Ba2GeSe4 [Ama2], ε_biax = -2.4% in the (001) plane, all other strains zero by r2SCAN -> ⟨dNN⟩ 2.580 Å, smallest first-neighbour distance of barium 3.116 Å, distance from Ba to its farthest first-shell neighbor 3.860 Å
ScY2LuO6 [P3m1] by SCAN+rVV10 -> effective mass of electrons 1.18 m0
AlCl3 [R-3], at 3 GPa by r2SCAN+D3(BJ) -> volume per atom 20.0 Å^3/atom [experiment: AlCl3 (C2/m) at ambient pressure: volume = 22.09 Å³/atom (diffraction)]
Al2ZnMo [I-4m2] by LDA+SOC (remark: doubtful: the average over energy may be far from the value at the Fermi level itself, and can even change the other way) -> average DOS within approximately ±0.2 eV of the Fermi level 0.131 states/eV per atom
InSc2BN4 [Pm] by SOGGA -> hole effective mass (harmonic mean over directions) 0.716 m0
ilmenite-type MnNiO3 [R-3], -3% biaxial strain in the (0001) plane by optB88-vdW+U -> magnetization M 0.20 μB/atom [experiment: unstrained MnNiO3 (R-3): saturation moment per atom = 0.088 μB (298 K, room temperature, not ground state)]
PdCuAl2 [Fm-3m] by HISS -> average DOS within approximately ±0.2 eV of the Fermi level 0.160 states/eV per atom, average band velocity magnitude at EF 15.30 10⁵ m/s
Cd2SrBa2 [P-3m1], lattice parameters set to Ba2SrIn2 values by PBEsol -> ρ0 × λ (∥ c) 17.18 10⁻¹⁶ Ω m²
Hf2BiNaO6 [R3] by PBEsol -> softest optical mode frequency at q = 0 (negative if unstable) 105.0 1/cm
Hg3ZnTe4 [Pm], -3.6% uniaxial strain along [100] by r2SCAN+D3(BJ)-ATM -> strain energy Es 8.675 meV/atom, tension-positive uniaxial stress -2.319 GPa
ErSr3Mg8 [P-4m2] by PBEsol (remark: doubtful: the run may have ended in a false, metastable or unconverged electronic or spin state) -> magnetization M 0.20 μB/atom
GaMg2Si [Amm2], under uniaxial strain of -1.5% in the [100] direction by HSE06 (remark: without LO-TO splitting) -> maximum zone-center phonon frequency (no LO-TO splitting) 344 1/cm
ordered Cd0.2Hg0.8Se0.8Te0.2 [Imm2] by r2SCAN -> mass density 7.372 g/cm3, ⟨dNN⟩ 2.693 Å, lattice parameter a 4.437 Å, lattice parameter b 4.438 Å, lattice parameter c 31.07 Å, ⟨d⟩ from the Hg site to its 4 NNs 2.702 Å
BeRbP [P-6m2], lattice parameters set to RbBeAs values by HSE06 -> softest optical mode frequency at q = 0 (negative if unstable) 95.97 1/cm
Y2La3Mg [P4/mmm], under uniaxial strain of +1.5% in the [110] direction by LDA -> computed band gap 0.00 eV
GaAl2BAs4 [R3m] by r2SCAN+SOC -> effective mass of electrons 0.10 m0
ordered Si0.5Ge0.125Sn0.375 [P2], under uniaxial strain of +2.4% in the [001] direction by PET-MAD-S 1.6 (machine-learned potential) -> softest optical mode frequency at q = 0 (negative if unstable) 62.26 1/cm
Ti2SrKO6 [P4/mmm] by PBEsol -> average DOS within approximately ±0.2 eV of the Fermi level 0.448 states/eV per atom, Hill shear modulus 104.0 GPa, Young's modulus (Voigt–Reuss–Hill average) 259.7 GPa, elastic constant C11 303.4 GPa, elastic constant C12 120.6 GPa, elastic constant C13 89.47 GPa
ordered In0.25Al0.75P0.5Sb0.5 [R3m] by HSE06 -> formation energy from the elements -0.37 eV per atom
Pd5ZnV2 [I4/mmm] by LDA -> average DOS within approximately ±0.2 eV of the Fermi level 1.145 states/eV per atom, electron spin polarization in an energy window around EF 92.14 %, max. atomic spin moment ms 1.784 μ_B
CuTiSc [P4/nmm] by r2SCAN+SOC -> formation energy from the elements -0.11 eV per atom
SnCaRb2O4 [P2/m] by r2SCAN -> average ε∞ 3.472, polarization-averaged long-wavelength refractive index 1.863
Ti2VHfN4 [Pmm2] by HSE06 -> computed band gap 0.00 eV
GeSi2 [I-4m2] by GLLB-SC -> computed band gap 0.94 eV